DFT results

Hf₅C₂N₃ [I4/mmm], uniaxial strain ε = -2.4% along [001] by PET-OMat-S (machine-learned potential) -> E_strained − E_unstrained 11.24 meV/atom, σ (uniaxial, tension positive) -13.03 GPa
α-Zr [P63/mmc], +3% biaxial strain in the (10-10) plane by DFT-PBE -> volume 24.2 Å^3/atom; vs measured: unstrained Zr (P63/mmc): volume = 23.28 Å³/atom (diffraction)
ordered NiGe₀.₂₅Si₀.₇₅ [R3] by SevenNet-l3i5 (machine-learned potential) -> volume 11.9 Å^3/atom
MnPtAgGe [F4̄3m] by AM05 -> electronic density of states near the Fermi level (within about 0.2 eV) 0.359 states/eV per atom, average Fermi velocity 5.674 10⁵ m/s, spin polarization P close to the Fermi level 1.52 %, largest on-site spin moment 3.748 Bohr magnetons
ZrSnO4 [Cmmm], -3% biaxial strain in the (010) plane by MACE-MPA-0 (machine-learned potential) -> lowest zone-centre optic mode frequency (negative when imaginary) 77.29 cm-1
ordered CdS₀.₂₅Se₀.₇₅ [Pmm2] by optB88-vdW (remark: doubtful) -> electronic density of states near the Fermi level (within about 0.2 eV) 0.041 states/eV per atom
MgCd₄Zn₃O₈ [Pm], uniaxial strain ε = +2.4% along [001] by DFT-r2SCAN -> electron band mass 0.14 m0
zinc-blende cadmium selenide, (001) biaxial strain, ε = +1% by DFT-PBEsol -> lowest zone-centre optic mode frequency (negative when imaginary) 163.3 cm-1
ordered Sn₀.₂₅Ge₀.₇₅ [C2/m] by DFT-PBEsol -> volume 25.7 Å^3/atom
ZnCr₂Te₄ [Fd3̄m] by DFT-PBE -> electronic density of states near the Fermi level (within about 0.4 eV) 0.218 states/eV per atom, spin polarization P close to the Fermi level 62.42 %, largest on-site spin moment 3.021 Bohr magnetons
B2 FeCo [Pm-3m] by DFT-PBEsol -> electronic density of states near the Fermi level (within about 0.2 eV) 0.728 states/eV per atom, average Fermi velocity 3.815 10⁵ m/s, spin polarization P close to the Fermi level -56.50 %, largest on-site spin moment 2.764 Bohr magnetons; vs measured: ordered moment = 2.9 μB (for Fe)
TiSiC₂ [R3m], ε = +1.6% along [112̄0], all other strain components zero by DFT-PBEsol -> hole eff. mass (directional harmonic avg.) 1.358 m0, E_strained − E_unstrained 3.134 meV/atom, σ (uniaxial, tension positive) 5.337 GPa
fcc iridium [Fm3̄m] by LAK -> electronic density of states near the Fermi level (within about 0.2 eV) 0.896 states/eV per atom, average Fermi velocity 8.049 10⁵ m/s, Voigt–Reuss–Hill shear modulus 216.4 GPa, VRH-averaged elastic modulus E 530.8 GPa, C11 559.5 GPa, C12 204.9 GPa; vs measured: shear modulus = 221 GPa (fcc), Young's modulus = 517 GPa (polycrystal, annealed), C11 = 599.47 GPa (single crystal, 298 K), C12 = 242 GPa (single crystal, 300 K)
wurtzite beryllia [P6₃mc] by DFT-PBEsol -> a-axis length 2.696 Å, cell length c 4.378 Å, ρ 3.014 g/cc, mean nearest-neighbour distance 1.646 Å, minimum first-shell coordination distance d_min of O 1.646 Å, longest O bond length in the first coordination shell 1.654 Å; vs measured: a = 2.698, c = 4.379 Å (wurtzite), density = 3000 kg/m³, or 3 g/cm³ (300 K)
FePtNi6 [Fm-3m] by DFT (LDA) (remark: doubtful: it includes the strain energy of another functional's geometry) -> E_f -0.04 eV/atom
Cs₄HfSnCl₁₂ [R3̄m], biaxially strained by +3% in the (101̄0) plane, cell otherwise fixed by DFT-PBEsol -> E_strained − E_unstrained 3.226 meV/atom, direction-averaged in-plane stress σip (positive for tension) 0.627 GPa
ZnCd2WN4 [Pc], -1.5% biaxial strain in the (001) plane by DFT-PBEsol -> hole eff. mass (directional harmonic avg.) 1.293 m0, E_strained − E_unstrained 3.785 meV/atom, direction-averaged in-plane stress σip (positive for tension) -2.759 GPa
CSi₉ [I4̄] by DFT-r2SCAN -> hole eff. mass (directional harmonic avg.) 0.339 m0
MoAl [Cmme] by optB86b-vdW -> theoretical band-gap energy 0.00 eV
GeSi2O6 [C2] by r²SCAN+D3(BJ) -> theoretical band-gap energy 5.07 eV
Ba₂ZrSnO₆ [P4/mmm] by DFT-r2SCAN -> electron band mass 0.32 m0
germania (GeO₂) [Pa3̄] by CHGNet 0.3.0+D3(BJ) (machine-learned potential) (remark: without LO-TO splitting) -> highest optical phonon frequency at Γ 682 cm-1; vs measured: GeO2 (rutile-type, P42/mnm): highest zone-centre phonon = 873 cm⁻¹ (300 K, micro-Raman spectroscopy)
cubic BTO [Pm3̄m], uniaxial strain ε = +3% along [001] by PET-MAD-S 1.6 (machine-learned potential) -> volume 12.9 Å^3/atom; vs measured: unstrained BaTiO3 (Pm-3m): volume = 13.14 Å³/atom (298 K, diffraction)
Ru₂B₃ [P6₃/mmc], (101̄0) biaxial strain, ε = +2% by PET-MAD-S 1.6 (machine-learned potential) -> volume 9.6 Å^3/atom; vs measured: unstrained Ru2B3 (P63/mmc): volume = 9.36 Å³/atom (diffraction)
WVS₃Se [P3m1], uniaxial strain ε = +1% along [112̄0] by PBE+D3(BJ) -> electronic density of states near the Fermi level (within about 0.2 eV) 0.248 states/eV per atom, spin polarization P close to the Fermi level -32.09 %, largest on-site spin moment 0.656 Bohr magnetons, E_strained − E_unstrained 1.037 meV/atom, σ (uniaxial, tension positive) 1.849 GPa
In₃PAs₂ [I4̄m2] by DFT-PBE (remark: without LO-TO splitting) -> highest optical phonon frequency at Γ 285 cm-1
PbGe7 [Amm2] by GFN1-xTB (tight binding) -> volume 26.3 Å^3/atom
ordered Ge₀.₂₅Si₀.₇₅ [Fmm2], uniaxial strain ε = -1.5% along [001] by DFT-PBEsol -> volume 21.8 Å^3/atom
ordered PbS₀.₅Se₀.₅ [Pmm2] by DFT-PBE -> a-axis length 4.321 Å, cell parameter along the b axis 6.117 Å, cell length c 4.355 Å, ρ 7.580 g/cc, mean nearest-neighbour distance 2.979 Å
GeSiS2Se2 [C2], +1% uniaxial strain along [001], other dimensions held by DFT (LDA) -> lowest zone-centre optic mode frequency (negative when imaginary) 58.88 cm-1, orientationally averaged electronic relative permittivity εr,∞ 7.087, directionally averaged long-wavelength refractive index 2.662
Cu2InGaTe4 [I-4] by DFT-PBEsol -> theoretical minimum direct band gap 0.211 eV; vs measured: Cu2InGaTe4 (alloy, I-42d): band gap = 1.27 eV (film, optical absorption)
AlB₇N₈ [P6̄m2] by DFT (LDA) (remark: doubtful: it includes the strain energy of another functional's geometry) -> E_f -1.09 eV/atom